Crystal; Symmetry; System; Method; Result; observed
ScSn6Te8; No. 148; (0001) surface plane; r2SCAN+rVV10; surface energy σ 0.2 J m⁻²; -
Na2AgIn3; No. 8; (10-1) surface plane; RPBE; ΔE_ads of undissociated N2 at the RPBE level -0.07 eV; -
1T-chromium disulfide; -; -; r2SCAN+rVV10; "largest local moment 2.43 μB; magnetization 0.48 T; magnitude of the spin polarization at the Fermi level 70 %; energy advantage of parallel spin alignment over the best alternative arrangement 45 meV per magnetic atom"; -
Li2SnSeS2; Cmc21; (110) surface; DFT-r2SCAN; surface energy σ 0.4 J m⁻²; -
ZnAu2SnTeS3; Cm; -; r2SCAN+rVV10; net magnetization 0.0 μ_B/atom; -
Hg7Zn24SiSe32; No. 8; -; HSEsol; atomic volume 24 Å³/atom; -
GdCu2; No. 191; -; DFT-r2SCAN; "weighted surface energy of the Wulff shape 1.23 J m⁻²; particle flatness (Wulff model) 1.183; elongation of the equilibrium crystal habit 1; sphericity of the equilibrium crystal shape 0.95; 5 nm particle formation energy -0.013 eV per atom"; -
perovskite SrIrO3; Pnma; neutral O vacancy, O-rich; DFT-r2SCAN; defect formation energy 3.4 eV; -
V4Ge2C; No. 189; -; DFT-r2SCAN; "largest local moment 0.33 μB; magnetization 0.00 T; magnitude of the spin polarization at the Fermi level 4 %"; -
Hg3BeSe4; No. 121; -; the study of doping limits (r2SCAN, against HSE06's band edges); "n-type doping limit below the CBM -0.45 eV; E_F − E_V at the p-type doping limit -0.05 eV"; -
La2O2(CO3); Ama2; -; DFT-r2SCAN; ΔH_f -3.0 eV per atom; -
Ba2MgSi2O7; P-421m; -; DFT-HSE06; calculated direct gap E_g^dir 6.37 eV; -
HgGa4As4Se; No. 160; neutral selenium vacancy (VSe); r2SCAN+rVV10; vacancy-induced change in total magnetic moment 0.00 μB; -
WP2; Cmc21; no spin; r2SCAN+rVV10; atomic volume 15 Å³/atom; WP2 (Cmc21): volume 14.64 Å³/atom (diffraction)
telluronevskite (Bi3TeSe2); -; -; r2SCAN+D4; net magnetization 0.0 μ_B/atom; -
Ti2Ta3Mo4; No. 139; -; DFT-r2SCAN; K_0 201 GPa; -